Calculated properties

With LDA, we obtain for HfZr2N3 [P-3m1] (remark: doubtful: it includes the strain energy of another functional's geometry) a formation energy of -2.42 eV/atom.
With PBE, we obtain for cubic Laves phase SrPd2 [Fd-3m, No. 227] a density of states within about 0.4 eV of the Fermi level of 0.441 states/eV per atom.
With SevenNet-0+D3(BJ) (machine-learned potential), we obtain for Ge substituting for Sb (next to 4 Al) in GaAl2Sb3 [I-4m2] (1 in 15) a substitution energy of 0.29 eV.
Calculations on MgZn3O4 [Pm] with PBE yield a calculated band gap of 1.33 eV. When Mg0.25Zn0.75O (alloy, wurtzite, P63mc) is measured, the band gap is 3.8 eV (film, 300 K, optical absorption).
With PBE+D3(BJ), we obtain for a sheet of B4N3P [R-3m] (1 layer) (remark: doubtful) an ionization potential of 5.83 eV.
With PBE, we obtain for a K2NiF4-type Cs2AgF4(001) slab [I4/mmm, No. 139] (22.2 Å thin film) a surface energy of 0.06 J/m2.
Calculations on a neutral aluminum-on-molybdenum antisite defect in MoFe2Al [I4/mmm, No. 139] (32 atoms per supercell) with r2SCAN yield a density of states within about 0.4 eV of the Fermi level of 0.602 states/eV per atom, a net spin moment of the cell of 0.012 μB and a largest spin moment on one atom of 2.167 μB.
Calculations on a Hf2ZrCN(11-20) slab [R3m, No. 160] (9.7 Å thin film) with r2SCAN yield a work function of 3.45 eV.
With PW91, we obtain for HfSnS4 [Imma, No. 74] a hole mass (harmonic mean over directions) of 0.704 m_e.
With PBE+D3(BJ), we obtain for a K2NaCl3(11-20) slab [P-3m1, No. 164] (8.6 Å thin film) (remark: doubtful: it includes the strain energy of another functional's geometry) a surface energy of 0.36 J/m2.
Calculations on the (11-20) surface of Si2CGe [R3m] (10.0 Å film) with PET-OMAD-S (machine-learned potential) (remark: doubtful: the cell, or its vacuum, may be too small for this result) yield a surface energy of 0.57 J/m2.
Calculations on As2SSeBr2 [P21/m] with PBE+D3(BJ) yield a formation energy of -0.41 eV/atom.